NiB (nickel monoboride) (Pm-3m); SevenNet-l3i5 (machine-learned potential); average volume per atom 7.6 Å³ per atom; vs experiment: NiB (Cmcm): volume = 8.02 Å³/atom (diffraction)
MoO3-II (P21/m), +1% uniaxial strain along [010]; LDA; average volume per atom 11.9 Å³ per atom; vs experiment: unstrained MoO3 (Pnma): volume = 12.68 Å³/atom (diffraction)
TaVSe5 (I4mm); CHGNet 0.3.0 (machine-learned potential); average volume per atom 39.4 Å³ per atom
In2Al3P3As2 (R3m), +1.6% biaxial strain in the (0001) plane; PET-OMAD-S (machine-learned potential); average volume per atom 23.9 Å³ per atom
CrNiAs (P-62m), -1.5% uniaxial strain along [11-20]; MACE-MPA-0 (machine-learned potential); average volume per atom 13.4 Å³ per atom; vs experiment: unstrained CrNiAs (P-62m): volume = 13.09 Å³/atom (diffraction)
Ni2Ag3Al3 (P4mm); PBEsol; average volume per atom 14.3 Å³ per atom
Ga3N2Sb (P3m1); PET-MAD-S 1.6 (machine-learned potential); average volume per atom 16.0 Å³ per atom
MnCl2 (manganese(II) chloride) (Fm-3m); rev-vdW-DF2 (remark: not the ground state); average volume per atom 20.8 Å³ per atom
C3Si5 (R3m); PBEsol; average volume per atom 12.2 Å³ per atom
Ba2Bi2Te5 (P-3m1); r²SCAN+rVV10; average volume per atom 38.9 Å³ per atom
BaCdOS (Cmcm); PBEsol; average volume per atom 21.0 Å³ per atom
SnHf3O8 (Immm); MACE-MPA-0 (machine-learned potential); average volume per atom 12.7 Å³ per atom
VO2 (vanadium dioxide) (I4/mmm), +0.5% biaxial strain in the (100) plane; r²SCAN; average volume per atom 23.4 Å³ per atom; vs experiment: unstrained VO2 (P21/c): volume = 9.84 Å³/atom (diffraction)
AlBNAs (P-6m2); r²SCAN+D3(BJ); average volume per atom 15.6 Å³ per atom
Au3Cu5Sb8 (P-3m1), +1% biaxial strain in the (0001) plane; r²SCAN; average volume per atom 21.1 Å³ per atom
Co3NiGeSi3 (Pm); PET-OMat-S (machine-learned potential); average volume per atom 12.2 Å³ per atom
Co3Au (Pm-3m); PET-OMat-S (machine-learned potential); average volume per atom 12.7 Å³ per atom
MnFe2Ni2 (I4mm), +1% uniaxial strain along [001]; PBE; average volume per atom 10.8 Å³ per atom
D022 tantalum trialuminide; PW91; average volume per atom 16.0 Å³ per atom; vs experiment: volume = 15.75 Å³/atom (293 K, diffraction)
Ti2TaVSi4 (Pmmm), -0.75% uniaxial strain along [010]; PBEsol; average volume per atom 14.0 Å³ per atom
Mg4As2O9 (P-3c1), -1.2% biaxial strain in the (0001) plane; PBE; average volume per atom 10.0 Å³ per atom
NaMgSb (P4/nmm); PBE; average volume per atom 27.8 Å³ per atom; vs experiment: volume = 27.57 Å³/atom (diffraction)
Pb2ZrTiO6 (PZT 50/50) (P4mm), +1.5% uniaxial strain along [110]; PBE; average volume per atom 14.3 Å³ per atom
HfZr2S3Se3 (P3m1), -1.5% uniaxial strain along [11-20]; PET-MAD-S 1.6+D3(BJ) (machine-learned potential); average volume per atom 23.7 Å³ per atom